- Zr2SnC MAX phase (P63/mmc, #194): vdW-DF3-opt2 C33 243 GPa, C44 96.1 GPa, C66 83.3 GPa
- ZnIn2Te4 (I-4): HSEsol calculated smallest direct band-gap energy E_g,dir 1.71 eV; vs lab value: smallest direct gap 1.87 eV (reflectivity)
- vacancy-ordered double perovskite Cs2SnBr6: r2SCAN+D3 formation energy from the elements -1.5 eV atom⁻¹
- SmPO4 (P21/c): B3LYP (remark: 4f levels left out) calculated smallest direct band-gap energy E_g,dir 7.79 eV
- c-Zr3N4, single point on the r2SCAN geometry: HSE06 with spin-orbit coupling calculated electronic band gap 1.5 eV; vs lab value: band gap 1.6 eV (cubic (c-Zr3N4))
- Pd2Si (P-62m, #189): MS2 longitudinal sound speed 5.46 km/s, transverse acoustic velocity 2.50 km/s, θ_Debye 340 K; vs lab value: Debye temperature 337 K (calorimetric, low-temperature specific heat)
- cubic Laves phase LaAl2: DFT-LDA effective isotropic shear modulus μ 47.3 GPa, Young's modulus of a randomly oriented polycrystal 117 GPa, orientation-averaged Poisson's ratio 0.238, C11 150 GPa, C12 36.8 GPa, C13 36.8 GPa; vs lab value: C11 144 GPa
- Tl2TeI6 (P21/c, #14): BEEF-vdW calculated smallest direct band-gap energy E_g,dir 1.81 eV; vs lab value: optical gap 1.47 eV (optical)